Q: What does PBE give for rutile GeO2 (space group P42/mnm)?
A: The volume is 9.9 Å³ per atom.
In experiments on it, the volume is 9.26 Å³/atom (diffraction).

Q: What does RPBE give for intermetallic TiWCoAl₅ (space group P4/mmm, No. 123)?
A: The density of states within about 0.2 eV of the Fermi level is 0.708 states/eV per atom.

Q: What does LDA give for ordered Ge₀.₂₅Si₀.₇₅ (space group Pmc2₁, No. 26) (+6.75% shear strain between [001] and [100])?
A: The energy relative to the unstrained cell is 14.07 meV/atom and the shear stress is 3.319 GPa.

Q: What does rev-vdW-DF2 give for Pb₅C₄Ge (space group R3m, No. 160)?
A: The density of states within about 0.2 eV of the Fermi level is 0.201 states/eV per atom.

Task: estimate the MACE-MPA-0 (machine-learned potential) result for WCrN (tungsten chromium nitride) (space group P4/nmm, No. 129).
Answer: volume 10.9 Å³ per atom

Q: What does PBEsol give for a nanosheet of GeSb₂SeTe₃?
A: The lattice constant a is 4.137 Å, the mean distance to the nearest neighbour is 2.895 Å and the height between the outermost atoms is 10.65 Å.

Task: estimate the PBEsol result for Au4GaAl7 (space group R3m).
Answer: energy of formation -0.43 eV per atom

Task: estimate the revTPSS result for Sc2In3AlN6 (space group Amm2).
Answer: mean electron mass 0.17 electron masses